First-principles data

When a Si-for-As substitution (site 3 of 5) in In₄AlAs₅ in R3m (20% Si) is calculated with PBEsol, the unit-cell edge length a is 4.213 Å, the cell length c is 52.49 Å, the mean distance between the dopant and its 4 nearest neighbours is 2.603 Å and the atomic volume change ΔΩ/Ω_0 is -0.867 %.

When a sheet of FePTe₃ is calculated with PBE, the unit-cell edge length a is 6.691 Å and the thickness t measured between outermost atomic centres is 3.009 Å.

When ZrNbO₄ in P4̄m2 is calculated with PBE, the unit-cell edge length a is 3.594 Å and the cell length c is 5.177 Å.

When hexagonal NiSe is calculated with LDA, the unit-cell edge length a is 3.621 Å and the cell length c is 5.043 Å. Measurements on NiSe (P63/mmc) find a = 3.7, c = 5.3 Å (NiAs type).

When Te substituting for As (next to 4 Al) in GaAl2PAs2 in P3m1 (1 in 8) is calculated with PBE, the unit-cell edge length a is 4.042 Å, the cell length c is 9.866 Å, the mean distance between the dopant and its 4 nearest neighbours is 2.704 Å and the atomic volume change ΔΩ/Ω_0 is 2.665 %.

We ran PBEsol on PbFe2TiO6 in R3 and found that its unit-cell edge length a is 5.256 Å and its cell length c is 14.03 Å.

When BaSi₂ in P6/mmm is calculated with PBEsol, the unit-cell edge length a is 4.105 Å, the cell length c is 5.003 Å, the density is 4.400 g/cc, the mean NN distance is 2.729 Å and the closest atom–atom distance is 2.370 Å. Measurements on BaSi2 (P6/mmm) find a = 4.39, c = 4.83 Å (diffraction). Measurements on BaSi2 (orthorhombic BaSi2 type, Pnma) find a density of 3.54 g/cm³.

When In2GaAlS6 in Cm is calculated with PBEsol, the unit-cell edge length a is 13.05 Å, the lattice constant b is 3.654 Å, the cell length c is 9.997 Å, the density is 3.958 g/cc, the mean NN distance is 2.381 Å and the cell angle beta (conventional cell) is 114.1 °.

We ran PBEsol on TiMoN₂ in P3̄m1 and found that its unit-cell edge length a is 2.833 Å, its cell length c is 5.531 Å, its density is 7.422 g/cc, its mean NN distance is 2.128 Å and its closest atom–atom distance is 2.114 Å.

We ran PBEsol on a Hg-for-Ag substitution in Na₃AgO in R3̄m (1 in 7) and found that its unit-cell edge length a is 6.506 Å, its cell length c is 7.987 Å, its mean distance between the dopant and its 12 nearest neighbours is 3.334 Å and its atomic volume change ΔΩ/Ω_0 is 0.434 %.

When an Al-for-In substitution in Na₃AgIn₂ in Fd3̄m (1 in 8) is calculated with PBEsol, the unit-cell edge length a is 13.47 Å, the mean distance between the dopant and its 12 nearest neighbours is 3.098 Å and the atomic volume change ΔΩ/Ω_0 is -1.373 %.

We ran PBE on ilmenite-type KSbO₃ and found that its unit-cell edge length a is 5.476 Å, its cell length c is 18.60 Å, its density is 4.307 g/cc, its mean NN distance is 2.146 Å and its closest atom–atom distance is 2.028 Å. Experimentally, it has a = 5.361, c = 18.211 Å (diffraction).

When a Hg-for-Al substitution in ScAlCl₆ in R3̄ (1 in 4) is calculated with PBE, the unit-cell edge length a is 6.284 Å, the cell length c is 16.88 Å, the mean distance between the dopant and its 6 nearest neighbours is 2.626 Å and the atomic volume change ΔΩ/Ω_0 is 3.125 %.

When Ti₃Fe₅ in Im3̄m is calculated with PBEsol, the unit-cell edge length a is 5.762 Å.

When a sheet of MoSTe (under +1% of biaxial strain in its plane) is calculated with PBE, the unit-cell edge length a is 3.399 Å and the thickness t measured between outermost atomic centres is 3.348 Å.

We ran PBE on a P-for-C substitution in Cr₄GaAlC₂ in P6̄m2 (25% P) and found that its unit-cell edge length a is 2.860 Å, its cell length c is 13.13 Å, its mean distance between the dopant and its 6 nearest neighbours is 2.340 Å and its atomic volume change ΔΩ/Ω_0 is 4.651 %.

We ran PBEsol on W substituting for Mo in Ta2Mo2CN in I-4m2 (1 in 10) and found that its unit-cell edge length a is 4.334 Å, its cell length c is 8.024 Å, its mean distance between the dopant and its 3 nearest neighbours is 2.136 Å and its atomic volume change ΔΩ/Ω_0 is 0.012 %.

We ran r2SCAN on Se substituting for P (next to 1 Al and 3 Ga) in In2Ga2AlP5 in Cm (1 in 15) and found that its unit-cell edge length a is 13.20 Å, its lattice constant b is 4.025 Å, its cell length c is 9.774 Å, its mean distance between the dopant and its 4 nearest neighbours is 2.566 Å and its atomic volume change ΔΩ/Ω_0 is 1.324 %.

We ran PBEsol on CSi₇ in P1 (under -0.75% of biaxial strain in the (001) plane (on the ordered crystal's own axes)) and found that its unit-cell edge length a is 3.600 Å, its lattice constant b is 6.285 Å and its cell length c is 6.370 Å.

We ran PBEsol on a C-for-N substitution (site 3 of 3) in SrSi₆N₈ in Imm2 (1 in 16) and found that its unit-cell edge length a is 7.926 Å, its lattice constant b is 9.299 Å, its cell length c is 4.847 Å, its mean distance between the dopant and its 3 nearest neighbours is 1.811 Å and its atomic volume change ΔΩ/Ω_0 is 1.175 %.

When ZnSnN₂ in P6̄m2 is calculated with PBEsol, the unit-cell edge length a is 3.630 Å, the cell length c is 4.487 Å, the density is 6.878 g/cc, the mean NN distance is 2.096 Å and the closest atom–atom distance is 2.096 Å.

When a Sn-for-Ga substitution in stannite CuZn₂GaS₄ (1 in 4) is calculated with PBEsol, the unit-cell edge length a is 5.357 Å, the cell length c is 10.72 Å, the mean distance between the dopant and its 4 nearest neighbours is 2.555 Å and the atomic volume change ΔΩ/Ω_0 is 2.540 %.

We ran PBEsol on a sheet of Ga₃Te₂Se and found that its unit-cell edge length a is 3.968 Å, its lattice constant b is 22.90 Å and its thickness t measured between outermost atomic centres is 5.503 Å.

When Zr₂W₂C₃ in R3m is calculated with PBEsol, the unit-cell edge length a is 3.143 Å and the cell length c is 30.52 Å.

When an As-for-S substitution (site 3 of 3) in W₄S₃Se₅ in P3m1 (16.7% As) is calculated with r2SCAN+D3(BJ), the unit-cell edge length a is 3.252 Å, the cell length c is 25.69 Å, the mean distance between the dopant and its 3 nearest neighbours is 2.560 Å and the atomic volume change ΔΩ/Ω_0 is 0.358 %.

We ran PBEsol on Sc₂Pt₃Si₂ in Pbam and found that its unit-cell edge length a is 6.338 Å, its lattice constant b is 8.665 Å, its cell length c is 4.029 Å, its density is 10.98 g/cc, its mean NN distance is 2.518 Å and its closest atom–atom distance is 2.395 Å. In the lab, it shows a = 6.349, b = 8.68, c = 4.032 Å (298 K, diffraction, on the paper's own axes).

We ran r2SCAN on Mg₃ZnO₄ in P3m1 and found that its unit-cell edge length a is 3.240 Å and its cell length c is 10.40 Å.

We ran r2SCAN on Mo₃Re in P4/mmm and found that its unit-cell edge length a is 4.440 Å and its cell length c is 3.136 Å.

We ran PBEsol on a Bi-for-Cr substitution in Ti₃CrN₄ in Pm3̄m (1 in 4) and found that its unit-cell edge length a is 4.249 Å, its mean distance between the dopant and its 6 nearest neighbours is 2.267 Å and its atomic volume change ΔΩ/Ω_0 is 5.319 %.

When an Ag-for-Co substitution in half-Heusler MnCoSb in F4̄3m (1 in 8) is calculated with PBE, the unit-cell edge length a is 5.893 Å, the mean distance between the dopant and its 8 nearest neighbours is 2.694 Å and the atomic volume change ΔΩ/Ω_0 is 3.850 %.

When MnNiF₄ in Cmmm is calculated with PBEsol, the unit-cell edge length a is 6.672 Å, the lattice constant b is 6.722 Å and the cell length c is 3.147 Å.

We ran r2SCAN on rutile-type ZrO₂ in P4₂/mnm and found that its unit-cell edge length a is 4.868 Å and its cell length c is 3.257 Å.